Simulation summary

Compound & Symmetry & System & Functional & Remark & Result & measured \\
\hline
hexagonal GdNi5 & P6/mmm & +1.5% uniaxial strain along [11-20] & LDA+U & - & density of states within about 0.2 eV of the Fermi level 1.140 states/eV per atom; spin polarisation near the Fermi level 16.13 %; largest spin moment on one atom 6.937 μB & - \\
rhombohedral Li2TaNbO6 & R-3 & +1% uniaxial strain along [1-100] & PW91 & doubtful & hole mass (harmonic mean over directions) 1.843 m_e & - \\
orthorhombic CuZr & Cmcm & - & PBE & - & density of states within about 0.2 eV of the Fermi level 0.922 states/eV per atom & - \\
tetragonal zirconium nitride & I4/mmm & at 10 GPa & PBEsol & - & computed band gap 0.00 eV & ZrN (phase not stated) at ambient pressure: band gap = 0 eV (metallic, no gap) \\
trigonal InGa3S4 & P3m1 & - & PBE+D3(BJ) & - & formation energy -0.67 eV per atom & - \\
Mn2Ni4InGa & R-3m & - & PBEsol & - & lattice constant a 4.116 Å; lattice constant c 20.36 Å; density 8.825 g/cm³; mean distance to the nearest neighbour 2.448 Å; shortest distance from Mn to its first shell of neighbours 2.450 Å; longest distance from Mn to its first shell of neighbours 2.932 Å & - \\
MgAg & Pm-3m & - & LDA & - & density of states within about 0.2 eV of the Fermi level 0.266 states/eV per atom; mean Fermi velocity 13.39 10⁵ m/s & - \\
CdCuMnO4 & Cmcm & - & r²SCAN & - & magnetic moment 0.29 μB per atom & - \\
10H-zinc sulphide & - & - & PET-MAD-S 1.6 (machine-learned potential) & - & volume 19.6 Å³ per atom & volume = 19.76 Å³/atom (10-layer polytype, diffraction) \\
orthorhombic NbW3C4 & Imm2 & -3% biaxial strain in the (100) plane & MACE-MPA-0 (machine-learned potential) & - & volume 10.2 Å³ per atom & - \\
rock-salt sodium bromide & - & -3.6% biaxial strain in the (001) plane & PBEsol & - & volume 24.7 Å³ per atom & unstrained NaBr (Fm-3m): volume = 26.65 Å³/atom (305 K, diffraction) \\
AuCu3-type LaPb3 & - & -1% biaxial strain in the (001) plane & r²SCAN & - & volume 30.2 Å³ per atom & unstrained LaPb3 (Pm-3m): volume = 29.52 Å³/atom (diffraction) \\
orthorhombic cadmium indate & Imma & - & MS2 & - & computed band gap 0.28 eV & - \\
orthorhombic SnGeSi2O8 & Pmmm & - & HSE06 & - & computed band gap 3.68 eV & - \\
hexagonal indium nitride & P-6m2 & - & LDA & - & volume 13.0 Å³ per atom & InN (P63mc): volume = 15.39 Å³/atom (diffraction) \\
V2MoRu & Fm-3m & at 1.5 GPa & SCAN & - & volume 13.6 Å³ per atom & - \\
BaMo2As2 & I4/mmm & - & PBE & - & volume 22.4 Å³ per atom & - \\
orthorhombic perovskite SRO & - & -2.4% biaxial strain in the (100) plane & r²SCAN & - & volume 11.9 Å³ per atom & unstrained SrRuO3 (Pnma): volume = 12.08 Å³/atom (diffraction) \\
orthorhombic CaVMn2O7 & Pmmn & - & PBE+U & - & magnetic moment 0.64 μB per atom & - \\
hexagonal lanthanum chloride & - & -0.8% biaxial strain in the (0001) plane & PBEsol & without LO-TO splitting & highest zone-center phonon 255 cm⁻¹ & unstrained LaCl3 (P63/m): highest zone-centre phonon = 217 cm⁻¹ (Raman scattering) \\
rhombohedral In2Ga3N5 & R3m & - & LDA & doubtful: the gap is so narrow that the bands may be inverted & electron effective mass 0.05 electron masses & - \\
hexagonal magnesium sulfide & P6_3mc & at 12 GPa & PBEsol & - & volume 19.4 Å³ per atom & MgS (Fm-3m) at ambient pressure: volume = 17.61 Å³/atom (diffraction) \\
monoclinic manganese tungstate & P2/c & - & r2SCAN+rVV10 & doubtful & electron effective mass 2.21 electron masses & - \\
rhombohedral Nb2CN & R-3m & - & SevenNet-0 (machine-learned potential) & - & volume 11.3 Å³ per atom & - \\